Cu1 P2 U1 (I4/mmm, No. 139), +4.5% biaxial (001) strain at constant perpendicular cell length | PBEsol+SOC (remark: doubtful) | DOS within ~0.2 eV of E_F: 1.413 states/eV per atom | maximum spin magnetic moment on a single atom: 1.211 μ_B | maximum on-site orbital magnetic moment (absolute value): 1.726 μ_B
AuCu8 (I4/mmm) | GFN1-xTB (tight binding) | incompressibility: 80 GPa
Au2 Ba2 Cd1 Mg4 Zn1 (P4mm, No. 99) | HSE (remark: doubtful) | DOS within ~0.4 eV of E_F: 0.509 states/eV per atom
Ga4 Ir2 Sc1 (R-3m, No. 166) | r2SCAN+rVV10 | DOS within ~0.2 eV of E_F: 0.409 states/eV per atom
MoC (P63/mmc) | PET-OMat-S (machine-learned potential) | modulus of rigidity (Hill average): 219.6 GPa | Hill-averaged Young's modulus: 541.1 GPa | VRH Poisson's ratio: 0.232 | longitudinal sound speed in the polycrystalline material: 8.584 km/s | S-wave velocity of the polycrystalline material: 5.071 km/s | Θ_D (elastic): 764.0 K [experiment: MoC (hexagonal): Poisson's ratio 0.204; MoC (phase not stated): Debye temperature 620 K]
rutile VO₂, uniaxial strain ε = +0.75% along [110] | GGA-PBEsol | magnetization M: 0.33 Bohr magnetons per atom
Fe2 La3 N6 (I4/mmm, No. 139) | PET-OMat-S (machine-learned potential) | modulus of rigidity (Hill average): 73.23 GPa | Hill-averaged Young's modulus: 187.5 GPa | elastic stiffness coefficient c11: 227.6 GPa | elastic stiffness coefficient c12: 115.6 GPa | elastic stiffness coefficient c13: 79.07 GPa | elastic stiffness coefficient c33: 275.8 GPa
Cr4 Ga1 Mg1 (P4/nmm, No. 129) | GGA-PBEsol (remark: not the ground state; doubtful) | S-wave velocity of the polycrystalline material: 3.678 km/s | Θ_D (elastic): 515.5 K
Mg3Y4Ga (P4/mmm), +1.5% biaxial strain in the (001) plane | v2-sregTM | DOS within ~0.2 eV of E_F: 0.981 states/eV per atom
O2 Si1 (P6₂22, No. 180) | HSE06@PBE | calculated lowest direct bandgap: 7.727 eV [experiment: O2 Si1 (P42/mnm): optical gap 8.75 eV (single crystal, 290 K, optical absorption threshold)]
Hf2 Si3 Ti2 (C2/m, No. 12) | SOGGA | mean atomic volume: 16.2 Å³/atom
PtTi4Al5 (P4/m), -1.2% uniaxial strain along [001] | r²SCAN | DOS within ~0.2 eV of E_F: 0.554 states/eV per atom | E_strained − E_unstrained: 0.845 meV/atom | σ_uniaxial (tensile > 0): -0.932 GPa
Cd1 Ni3 (Pmm2, No. 25) | r²SCAN | magnetization M: 0.38 Bohr magnetons per atom
C4 F6 (R-3m, No. 166), under 4.5 GPa pressure | TASK (remark: doubtful) | hole effective mass m_h* harmonically averaged over directions: 8.365 m_0
B19 MoRh (Pmma), +2.4% uniaxial strain along [100] | r²SCAN | DOS within ~0.2 eV of E_F: 0.759 states/eV per atom | mean Fermi velocity ⟨v_F⟩: 5.390 10⁵ m/s | E_strained − E_unstrained: 11.18 meV/atom | σ_uniaxial (tensile > 0): 9.965 GPa
Al1 O8 Rb1 Se2 (P-3m1, No. 164), under 8 GPa pressure | mTASK | CBM effective mass: 0.58 m_0
Hg1 S1 Se1 Zn1 (P3m1, No. 156) | GLLB-SC | CBM effective mass: 0.08 m_0
Fe5 Ni1 Pt4 (Pmmm, No. 47) | GGA-PBEsol | DOS within ~0.2 eV of E_F: 0.654 states/eV per atom | spin polarisation of the electronic states near the Fermi level: -37.14 % | maximum spin magnetic moment on a single atom: 2.825 μ_B | orbital moment m_orb of the most strongly magnetic element: 0.059 μ_B | modulus of rigidity (Hill average): 104.7 GPa | Hill-averaged Young's modulus: 272.6 GPa
Co1 Ir1 Ti4 (P4/mmm, No. 123), +3.6% [100]/[001] shear strain | PBEsol+DMFT | largest paramagnetic-state d-shell local moment at long times: 0.249 μ_B | max. d-shell μ_inst: 1.647 μ_B | QP mass enhancement: 1.266
K2 La1 S1 Sb1 Te3 (Pm, No. 6) | GGA-PBEsol | mean atomic volume: 34.1 Å³/atom
Eu2O2Se (P-3m1), on the lattice of Eu2O2S | GGA-PBEsol | DOS within ~0.2 eV of E_F: 1.800 states/eV per atom | spin polarisation of the electronic states near the Fermi level: 99.93 % | maximum spin magnetic moment on a single atom: 6.087 μ_B
Bi1 In1 Se2 (R3m, No. 160), R3m ordering, 55% unlike pairs | GGA-PBEsol | relative energy taking the R3m atomic ordering with 40% unlike-species pairs as zero: 24.23 meV/atom
Cu1 Ga4 Ir3 La2 (P-4m2, No. 115) | r²SCAN | incompressibility: 130 GPa
Cr1 Si3 V4 (I4/mcm, No. 140), keeping the Mo₄CrSi₃ lattice | GGA-PBEsol | DOS within ~0.4 eV of E_F: 0.883 states/eV per atom